Computed values

## ZrAg (R-3m)
rVV10 results
density of states within about 0.2 eV of the Fermi energy: 1.146 states/eV per atom
average electron speed at the Fermi level: 3.788 10⁵ m/s
energy difference ΔE with respect to the P4/nmm phase: 220.4 meV atom⁻¹

## Co3Ag (P-6m2, No. 187)
DFT-LDA results
density of states within about 0.2 eV of the Fermi energy: 0.969 states/eV per atom
average electron speed at the Fermi level: 2.857 10⁵ m/s
electron spin polarization in an energy window around EF: -61.31 %
largest single-site spin moment (m_max): 1.527 μ_B

## Sr2MnVO6 (Fm-3m, No. 225)
TPSS results
remark: doubtful
density of states within about 0.2 eV of the Fermi energy: 0.189 states/eV per atom
electron spin polarization in an energy window around EF: -90.90 %
largest single-site spin moment (m_max): 2.255 μ_B

## Pb2TiMnO6 (P4/mmm)
WC results
density of states within about 0.2 eV of the Fermi energy: 0.162 states/eV per atom
electron spin polarization in an energy window around EF: 93.46 %
largest single-site spin moment (m_max): 2.657 μ_B

## B2 NiMn, -1% equibiaxial strain in (001)
DFT-LDA results
density of states within about 0.2 eV of the Fermi energy: 0.712 states/eV per atom
average electron speed at the Fermi level: 3.752 10⁵ m/s
electron spin polarization in an energy window around EF: -61.61 %
largest single-site spin moment (m_max): 3.572 μ_B
mean in-plane stress (negative in compression): -0.606 GPa

## fluorite hafnium dihydride (Fm-3m, No. 225)
DFT (PBE) results
density of states within about 0.2 eV of the Fermi energy: 0.411 states/eV per atom
average electron speed at the Fermi level: 2.804 10⁵ m/s

## NdMn2Si2 (I4/mmm), +2.25% uniaxial strain along [110]
PBEsol+U results
density of states within about 0.2 eV of the Fermi energy: 0.572 states/eV per atom
electron spin polarization in an energy window around EF: -13.16 %
largest single-site spin moment (m_max): 2.957 μ_B
measured: unstrained NdMn2Si2 (I4/mmm): ordered moment 2.83 μB (for Nd, 1.6 K, neutron diffraction)

## CuNi (P-6m2, No. 187)
DFT (r2SCAN) results
remark: doubtful
density of states within about 0.2 eV of the Fermi energy: 0.796 states/eV per atom
electron spin polarization in an energy window around EF: -53.86 %
largest single-site spin moment (m_max): 0.474 μ_B

## CrB-type calcium monosilicide (Cmcm, No. 63)
SCAN results
density of states within about 0.2 eV of the Fermi energy: 0.385 states/eV per atom

## VPtNi (Pmmm, No. 47), +3% (001) biaxial strain, out-of-plane dimension fixed
WC results
density of states within about 0.2 eV of the Fermi energy: 0.897 states/eV per atom

## CuAl4 (Ccce, No. 68), in the PtAl4 lattice
vdW-DF results
remark: doubtful: the k-mesh, or the interpolation on it, may be too coarse
density of states within about 0.2 eV of the Fermi energy: 0.355 states/eV per atom

## Ru4GeSi (P-6m2), on the lattice of Ni4GeSi
DFT (r2SCAN) results
density of states within about 0.2 eV of the Fermi energy: 1.000 states/eV per atom

## Y2AuCuSb4 (P-4m2), +3% biaxial strain in the (001) plane
optB88-vdW results
density of states within about 0.2 eV of the Fermi energy: 0.331 states/eV per atom

## SrCo2ZrO6 (P4/mmm, No. 123)
DFT (PBEsol) results
remark: doubtful
density of states within about 0.2 eV of the Fermi energy: 0.427 states/eV per atom

## TaW2N3 (I4/mmm)
DFT (r2SCAN) results
density of states within about 0.2 eV of the Fermi energy: 0.512 states/eV per atom

## ZrTaC2 (P4/mmm), -1.6% biaxial strain in the (001) plane
DFT-LDA results
density of states within about 0.2 eV of the Fermi energy: 0.280 states/eV per atom
average electron speed at the Fermi level: 7.495 10⁵ m/s

## Ni2InBi (Pmn21, No. 31), +1.5% equibiaxial strain in (010)
DFT (PBE) results
density of states within about 0.2 eV of the Fermi energy: 0.652 states/eV per atom
elastic strain energy: 1.703 meV atom⁻¹
mean in-plane stress (negative in compression): 1.157 GPa

## Pt4GeSi3 (Pm, No. 6), -2.4% equibiaxial strain in (100)
DFT-LDA results
density of states within about 0.2 eV of the Fermi energy: 0.259 states/eV per atom

## YAu2 (I4/mmm, No. 139)
DFT (r2SCAN) results
density of states within about 0.2 eV of the Fermi energy: 0.353 states/eV per atom
average electron speed at the Fermi level: 6.672 10⁵ m/s

## TiGe2TaO6 (Fm-3m, No. 225)
DFT (PBEsol) results
density of states within about 0.2 eV of the Fermi energy: 0.430 states/eV per atom

## Ni3HgC (Pm-3m, No. 221)
revPBE results
density of states within about 0.2 eV of the Fermi energy: 0.811 states/eV per atom

## TaWSSe3 (P3m1, No. 156), -2.4% equibiaxial strain in (11-20)
r2SCAN+rVV10 results
density of states within about 0.2 eV of the Fermi energy: 0.400 states/eV per atom

## Pd3Cu3Sn2 (R-3m, No. 166)
DFT (PBE) results
density of states within about 0.2 eV of the Fermi energy: 0.354 states/eV per atom

## Pt3Se2Te4 (C2/m, No. 12), ordered C2/m structure with 50% unlike-atom pairs
optB88-vdW results
density of states within about 0.2 eV of the Fermi energy: 0.300 states/eV per atom